First-principles data

Task: estimate the MACE-MPA-0+D3(BJ) (machine-learned potential) result for ordered Ge$_{0.5}$Si$_{0.5}$N (P3m1) (remark: without LO-TO splitting).
Answer: highest-frequency Γ mode without LO–TO splitting 728 cm⁻¹

Task: estimate the GGA-PBE result for Y$_{2}$ScInN$_{4}$ (C2/m) (+2% biaxial strain in the (100) plane) (remark: without LO-TO splitting).
Answer: highest-frequency Γ mode without LO–TO splitting 532 cm⁻¹

Task: estimate the r²SCAN result for AlSb (F-43m) (remark: without LO-TO splitting).
Answer: highest-frequency Γ mode without LO–TO splitting 314 cm⁻¹
Experimentally, it has a highest zone-centre phonon of 319 cm⁻¹ (infrared reststrahlen reflectivity).

Task: estimate the revPBE+D3(BJ) result for In$_{2}$NAs (P$\bar{4}$m2) (remark: without LO-TO splitting).
Answer: highest-frequency Γ mode without LO–TO splitting 414 cm⁻¹

Q: What does rev-vdW-DF2 give for CuSnO$_{2}$ (P4mm) (remark: without LO-TO splitting)?
A: The highest-frequency Γ mode without LO–TO splitting is 537 cm⁻¹.

Task: estimate the PET-OMat-S (machine-learned potential) result for AlGa$_{2}$N$_{3}$ (Imm2) (+1% biaxial strain in the (001) plane) (remark: without LO-TO splitting).
Answer: highest-frequency Γ mode without LO–TO splitting 675 cm⁻¹

Q: What does SevenNet-l3i5 (machine-learned potential) give for Ag2WO4 (Fd-3m) (on the lattice of Na2WO4) (remark: without LO-TO splitting)?
A: The highest-frequency Γ mode without LO–TO splitting is 866 cm⁻¹.
Experimentally, unstrained Ag2WO4 (Fd-3m) has a highest zone-centre phonon of 912 cm⁻¹ (powder, micro-Raman).

Task: estimate the PBE+D3(BJ) result for trigonal Te (-2.4% biaxial strain in the (0001) plane, other dimensions held) (remark: without LO-TO splitting).
Answer: highest-frequency Γ mode without LO–TO splitting 129 cm⁻¹
When unstrained Te (trigonal, P3121) is measured, the highest zone-centre phonon is 140 cm⁻¹ (300 K, Raman scattering).

Task: estimate the CHGNet 0.3.0 (machine-learned potential) result for ordered Sn$_{0.5}$Ge$_{0.5}$O$_{2}$ (Cmmm) (+1.5% uniaxial strain along [100], other dimensions held) (remark: without LO-TO splitting).
Answer: highest-frequency Γ mode without LO–TO splitting 689 cm⁻¹

Q: What does GGA-PBE give for CoSn$_{2}$ (I4/mcm) (remark: without LO-TO splitting)?
A: The highest-frequency Γ mode without LO–TO splitting is 225 cm⁻¹.

Task: estimate the LDA result for hcp Li (remark: without LO-TO splitting).
Answer: highest-frequency Γ mode without LO–TO splitting 348 cm⁻¹

Q: What does PBEsol+D3(BJ) give for ordered ZnS$_{0.6}$Te$_{0.4}$ (I$\bar{4}$m2) (remark: without LO-TO splitting)?
A: The highest-frequency Γ mode without LO–TO splitting is 313 cm⁻¹.